DFT results

crystal & symmetry & case & functional & remark & result & expt. \\
\hline
rhombohedral TaMoC$_2$ & R$\bar{3}$m & +3.6% (10$\bar{1}$0) biaxial strain & PET-OMat-S (machine-learned potential) & - & strain energy E$_s$ 45.54 meV per atom; average in-plane stress (tensile positive) 17.84 GPa & - \\
hexagonal Ti$_2$Ga & P6$_3$/mmc & - & PET-OMat-S (machine-learned potential) & - & cell volume per atom 16.2 Å^3/atom & volume = 16.15 Å³/atom (diffraction) \\
Pb2ZrTiO6 & P4/mmm & - & GGA-PBEsol & doubtful: it includes the strain energy of another functional's geometry & formation energy from the elements -2.59 eV per atom & - \\
W2SSe2Te & Cm & +2.4% shear strain between [001] and [010] & MACE-MPA-0+D3(BJ) (machine-learned potential) & - & strain energy E$_s$ 2.563 meV per atom; shear stress 1.616 GPa & - \\